[DFT-PBEsol] CaCo2Ge2MgNa in P4/nmm: atomic volume = 19.9 Å³ per atom
[DFT-r2SCAN] GaNb3O13Ti2 in P2/m: magnetic moment per atom = 0.00 μB/atom
[DFT-r2SCAN] IRh2Sn2 in I4/mmm: magnetic moment per atom = 0.00 μB/atom
[the study of a defect (r2SCAN+rVV10, against HSE06's band edges)] Ba3GeO in Pnma, hydrogen interstitial: defect formation energy at mid-gap under the most favorable growth conditions = 0.62 eV
[r2SCAN+rVV10] Ag4CdF12Hf2O in C2/m: bulk modulus B_0 = 52 GPa
[DFT-r2SCAN] CaHf2N2 in R-3m: modulus of elasticity in shear = 49 GPa, Young's modulus = 130 GPa
[HSE06+D3] CdF2H2HgO2 in P2_1: theoretical VBM–CBM gap = 2.69 eV
[DFT-r2SCAN] chalcopyrite BeGeP2, (211) surface plane: γ_surf = 1.22 J/m^2
[DFT-r2SCAN] TiIrGe in Pnma: magnetic moment per atom = 0.00 μB/atom
[DFT-r2SCAN] Rh3Sc2Si2 in Ibam: atomic volume = 15.4 Å³ per atom
[DFT-r2SCAN] N4ScSrZr2 in R-3m: E_f = -1.83 eV per atom
[r2SCAN+rVV10] AgLiP2S6 in C2/m: theoretical E_g^dir = 1.94 eV
[DFT-r2SCAN] VMo7Ge6Si10 in Pmma: E_f = -0.32 eV per atom
[DFT-r2SCAN] AlGd in Pbcm, (110) surface plane: γ_surf = 1.16 J/m^2
[r2SCAN+rVV10] In4Se5S in C2/m: atomic volume = 25.1 Å³ per atom
[DFT-r2SCAN] NiAs-type titanium monoantimonide: atomic volume = 22.1 Å³ per atom [measured: volume = 22.91 Å³/atom (diffraction)]